At the GGA-PBEsol level, PbSnSSe (Pmm2) shows a bulk modulus of 48 GPa.

According to GGA-PBE, sodium lanthanum titanate (P4/mmm, #123) has a bulk modulus of 177 GPa.

According to PET-OMAD-S+D3(BJ) (machine-learned potential), HfPtS4 (P2/m) has a bulk modulus of 51 GPa.

At the RPBE level, ordered ZnSe0.5Te0.5 (P3m1, #156) shows a bulk modulus of 43 GPa.

According to GGA-PBE, Cd2PbP2 (P-4m2, #115) has a bulk modulus of 55 GPa.

At the GGA-PBEsol level, barium yttrium tantalate (Fm-3m, #225) shows a bulk modulus of 150 GPa. As measured, it has a bulk modulus of 157 GPa (powder, synchrotron X-ray diffraction in a diamond anvil cell).

At the GGA-PBE level, cubic tantalum monocarbide shows a bulk modulus of 328 GPa. In experiments on it, the bulk modulus is 283 GPa (rock salt, single crystal, from measured single-crystal elastic constants).

At the PBE+D3(BJ) level, AlBNAs (P-6m2) shows a bulk modulus of 79 GPa.

At the r²SCAN level, fcc titanium shows a bulk modulus of 114 GPa. When Ti (α (hcp), P63/mmc) is measured, the bulk modulus is 105.1 GPa.

At the DFT-LDA level, AgInSb2 (P-6m2) shows a bulk modulus of 65 GPa.

At the optB88-vdW level, cubic strontium titanium oxide shows a bulk modulus of 178 GPa. When it is measured, the bulk modulus is 173.3 GPa (cubic perovskite).

At the GGA-PBEsol level, Sc2InAlN4 (P4/mmm, #123) shows a bulk modulus of 201 GPa.